DFT-PBEsol predicts that Hf2Ta3Nb2C7 (space group I4mm, #107) (+1% biaxial strain in the (001) plane) has a volume per atom of 11.5 Å³ per atom.
DFT-PBEsol gives SnSi2Ge3 (space group Imm2, #44) (+2.4% biaxial strain in the (001) plane, other dimensions held) an energy relative to the unstrained structure of 12.46 meV/atom and an avg. in-plane stress (+ = tension) of 3.492 GPa.
DFT-PBE predicts that cubic strontium tin oxide (remark: doubtful) has a hole conductivity effective mass (directional harmonic mean) of 1.039 m_e.
SevenNet-l3i5 (machine-learned potential) predicts that Ba3Hf3Al2P2 (space group P-4m2) (remark: doubtful: it relaxed to a cell whose proportions differ from the given one's by over 8%; without LO-TO splitting) has a highest optical phonon frequency at Γ of 308 cm^-1.
DFT-PBE gives zirconium monosilicide (space group Cmmm, #65) (on the lattice of TiSi) a density of electronic states g(E) within roughly 0.2 eV on either side of the Fermi level of 0.343 states/eV per atom.
DFT-PBE predicts that a sheet of PdTiMoSe6 (-1.2% biaxial strain in its plane) has a mean distance to the closest neighbouring atom of 2.520 Å, a thickness between the outermost atoms of 3.937 Å, a shortest Pd–neighbor distance in the first coordination shell of 2.459 Å and a d_max from Pd to its first coordination shell of 2.484 Å.
r2SCAN+D3(BJ) gives platinum diphosphide (space group P-3m1, #164) a theoretical density of 9.785 g cm⁻³, a mean distance to the closest neighbouring atom of 2.425 Å, a lattice constant a of 3.337 Å, a c-axis length of 4.524 Å and a mean distance d_avg of the 3 nearest atoms from the P site of 2.404 Å. Measurements on PtP2 (pyrite type, Pa-3) find a density of 9.25 g/cm³ (298 K).
DFT-r2SCAN predicts that Ag3In (space group P-6m2, #187) has a Debye temperature derived from elastic moduli of 193.2 K.
DFT-PBE gives Mg4OsN4 (space group P-43m, #215) (remark: doubtful) a largest atomic spin magnetic moment of 1.122 μ_B.
DFT-PBEsol gives a sheet of antimony(III) sulfide a hole conductivity effective mass (directional harmonic mean) of 2.207 m_e.
PET-OMat-S (machine-learned potential) gives Cd4Mg2S3Se3 (space group P3m1) an arithmetic mean of the Voigt and Reuss shear moduli of 16.27 GPa, an E_VRH of 43.92 GPa, an elastic stiffness constant C11 of 71.42 GPa, an elastic stiffness constant C12 of 40.44 GPa, an elastic stiffness constant C13 of 34.52 GPa and an elastic stiffness constant C33 of 77.44 GPa.
DFT-r2SCAN gives Pb7C4Ge3 (space group R3m) (at 3 GPa) a density of electronic states g(E) within roughly 0.4 eV on either side of the Fermi level of 0.343 states/eV per atom.
DFT-r2SCAN gives cubic BaNbO3 (remark: doubtful) a density of electronic states g(E) within roughly 0.2 eV on either side of the Fermi level of 0.244 states/eV per atom.
PET-OMat-S (machine-learned potential) gives KAuS5 (space group Ibam, #72) (+3.6% shear strain between [010] and [001]) an energy relative to the unstrained structure of 0.330 meV/atom and a shearing stress of 0.111 GPa.
HSE06@PBE predicts that NaLaZn2Cd2P4 (space group Pm) (+3% uniaxial strain along [010], other dimensions held) has a calculated band gap of 1.18 eV.
DFT-PBE predicts that LiAg2Pb (space group Fm-3m, #225) has a theoretical density of 8.775 g cm⁻³, a mean distance to the closest neighbouring atom of 2.978 Å, a lattice constant a of 6.878 Å and a mean distance d_avg of the 8 nearest atoms from the Pb site of 2.978 Å.
GFN1-xTB (tight binding) predicts that WNbS4 (space group P-6m2, #187) has a volume per atom of 16.8 Å³ per atom.
PET-OMAD-S (machine-learned potential) predicts that ordered LiTa0.5Nb0.5O3 (space group R3, #146) (+2.4% uniaxial strain along [1-100]) has a volume per atom of 10.6 Å³ per atom.
PET-OMat-S (machine-learned potential) predicts that ordered In0.8Ga0.2As0.4Sb0.6 (space group R3m, #160) (+1% biaxial strain in the (001) plane) has an energy relative to the unstrained structure of 1.735 meV/atom and an avg. in-plane stress (+ = tension) of 0.876 GPa.
SCAN gives Sr2TiSnO6 (space group I4/m, #87) (remark: doubtful: it includes the strain energy of another functional's geometry) an E_form of -3.03 eV atom⁻¹.
r2SCAN+rVV10 gives ScB2N3 (space group Fmm2) a theoretical density of 3.044 g cm⁻³, a mean distance to the closest neighbouring atom of 1.543 Å, a lattice constant a of 5.786 Å, a b of 8.461 Å, a c-axis length of 4.840 Å and a mean distance d_avg of the 3 nearest atoms from the Sc site of 2.050 Å.
GFN1-xTB (tight binding) gives CoNi3Si8 (space group P4/mmm, #123) (remark: doubtful: it relaxed to a cell whose proportions differ from the given one's by over 8%) a volume per atom of 14.7 Å³ per atom.
r2SCAN+rVV10 predicts that Ga3PAs2 (space group I-4m2, #119) has a calculated E_g (direct) of 1.415 eV.
WC predicts that zinc-blende GaAs (space group F-43m) has a volume per atom of 23.1 Å³ per atom. As measured, it has a volume of 22.59 Å³/atom (diffraction).
DFT (LDA) predicts that BaBiO2Cl (space group Cmcm) has a lattice constant a of 5.782 Å, a b of 12.55 Å, a c-axis length of 5.628 Å, a theoretical density of 6.728 g cm⁻³, a mean distance to the closest neighbouring atom of 2.470 Å and a shortest O–neighbor distance in the first coordination shell of 2.176 Å. Measurements on it find a = 5.88, b = 12.945, c = 5.677 Å (single crystal, single-crystal X-ray diffraction, on the paper's own axes).
DFT-PBE predicts that CsPbCl2Br (space group P4/mmm) has a bulk modulus B_0 of 21 GPa.
DFT-PBE predicts that titania (space group C2/c, #15) has a volume per atom of 16.4 Å³ per atom. When TiO2 (P42/mnm) is measured, the volume is 10.40 Å³/atom (diffraction).
PET-OMat-S (machine-learned potential) predicts that LiCrSSe (space group R3m, #160) has an E_form of -0.91 eV atom⁻¹.
HSE06@PBE predicts that AlBNP (space group P-6m2, #187) (+3% shear strain between [1-100] and [11-20]) (remark: doubtful: the k-points may have missed a band edge, or a crossing of bands) has a calculated band gap of 1.40 eV.
DFT-PBEsol predicts that RuPt2NiSi4 (space group Pm) has a density of electronic states g(E) within roughly 0.2 eV on either side of the Fermi level of 0.368 states/eV per atom.
optB86b-vdW gives Hf3W3Al2C4 (space group P3m1, #156) an E_form of -0.52 eV atom⁻¹.
PET-OMat-S (machine-learned potential) predicts that In2BiSbS4 (space group C2/m) has an arithmetic mean of the Voigt and Reuss shear moduli of 17.42 GPa, an E_VRH of 46.20 GPa, a Poisson's ratio from the Hill-averaged bulk and shear moduli of 0.326, a polycrystalline longitudinal sound velocity of 3.517 km/s, a transverse sound velocity v_t of the polycrystalline aggregate of 1.786 km/s and a Debye temperature derived from elastic moduli of 200.7 K.